HSE06 run on O2 Pb1 Sn1 Sr6 (Fm-3m) finished: computed electronic band gap = 0.2 eV
PBEsol run on Hf1 O8 Ta2 W1 (P-1) finished: ρ = 10.04 g/cm^3, avg. NN distance rNN = 2.018 Å, lattice parameter a = 4.885 Å, cell parameter along the b axis = 5.710 Å, cell parameter along the c axis = 5.730 Å, mean bond length at the W site for 6-fold coordination = 2.036 Å
r2SCAN run on Si5 Sn1 (Fmm2), point defect Ge(Si) (site 6 of 7), on 1 of 30 sublattice sites (remark: doubtful: it includes the strain energy of another functional's geometry) finished: ΔE_sub = 0.0 eV
optB88-vdW run on C2 Hf3 N1, (001) thin film, t ≈ 14 Å, outermost C atoms replaced with B finished: average DOS within approximately ±0.2 eV of the Fermi level = 0.318 states/eV per atom
LAK run on TiMoN2 (P-6m2), Sn substituting for Mo, 12.5% Sn finished: average DOS within approximately ±0.4 eV of the Fermi level = 0.454 states/eV per atom
MACE-MPA-0 (machine-learned potential) run on Sc3InN4 (I4/mmm), Sn substituting for In, 1 in 4 finished: ΔE_sub = 0.3 eV
PET-OMat-S (machine-learned potential) run on InGa2AlO6 (R3), neutral Ga vacancy (site 2 of 2), 40-atom cell, from the pure elements finished: E_form = 8.7 eV
PET-MAD-S 1.6 (machine-learned potential) run on Au1 Sn1 (Cmcm), point defect Al(Sn), -1.5% biaxial strain in the (11-20) plane, 1/16 doping finished: ΔE_sub = -0.3 eV
PBEsol run on B2 CoAl, (110)-oriented surface, thickness t = 11.9 Å finished: vacuum work function = 5.0 eV
vdW-DF run on tetragonal zircon BiVO4, (110)-oriented surface, thickness t = 10.5 Å finished: E_vac − E_VBM = 7.6 eV
PBEsol run on Cd1 S1 Se1 Zn1 (P3m1), (11-20)-oriented surface, thickness t = 8.1 Å finished: computed electronic band gap = 2.0 eV [expt.: Cd0.5Zn0.5S0.5Se0.5 (wurtzite, P63mc): band gap = 2.43 eV (film, 300 K, optical transmission)]
PET-MAD-S 1.6 (machine-learned potential) run on Br3 I3 K1 Li3 Tl2 (Cm) finished: polycrystalline transverse sound velocity = 1.276 km/s, elastic Debye temperature θD = 135.3 K
PBE run on AuInSn2, (110) film, about 7 Å thick (on the ordered crystal's own axes), with Cu for the outermost In finished: vacuum work function = 4.4 eV
SevenNet-0+D3(BJ) (machine-learned potential) run on γ-GaSe, two-dimensional (2D) nanosheet, 1-layer finished: enthalpy of formation = -0.5 eV atom⁻¹
PBE+D3 run on GeCu2O4 (Fddd), Al substituting for Ge, 1 in 4 finished: average DOS within approximately ±0.4 eV of the Fermi level = 0.488 states/eV per atom
PBEsol run on Sc2ZnAl (Fm-3m) finished: average DOS within approximately ±0.2 eV of the Fermi level = 0.613 states/eV per atom, mean magnitude of the group velocity on the Fermi surface = 3.367 10⁵ m/s
LDA run on TiCoNi2Al2 (Amm2), (010) surface, 4.1 Å film (remark: doubtful: it includes the strain energy of another functional's geometry) finished: surface energy per unit area = 2.3 J m⁻²
PBE+U run on HfTiO4 (C2/m), (110) surface, 3.6 Å film finished: E_vac − E_VBM = 7.4 eV
PBEsol run on C3 Hf4 N5 Zr4 (P1), neutral point defect V(C) (next to 3 Hf and 3 Zr), 32-atom supercell finished: average outward relaxation of the first-neighbor shell around the defect = 0.071 Å, largest atomic shift in the host crystal = 0.086 Å
r2SCAN run on Ag1 Th2 (I4/mcm), (101)-oriented surface, thickness t = 6.8 Å finished: average DOS within approximately ±0.2 eV of the Fermi level = 1.429 states/eV per atom
RPBE+D3 run on Ga2 S1 Se1 (P3m1), two-dimensional (2D) nanosheet, 2-layer slab finished: E_vac − E_VBM = 5.5 eV
PBEsol run on Nb3 Ta1 (Fm-3m) finished: average DOS within approximately ±0.2 eV of the Fermi level = 1.443 states/eV per atom, mean magnitude of the group velocity on the Fermi surface = 5.280 10⁵ m/s
r²SCAN+rVV10 run on Ga6TeSe3S2 (Cm), sheet, 3 layers finished: computed minimum direct band gap = 1.538 eV
rigid-ion Morse (force field) run on perovskite BaSnO3 finished: bulk modulus = 154 GPa [expt.: bulk modulus = 145.8 GPa (polycrystal, 95% dense, ultrasonic pulse-echo)]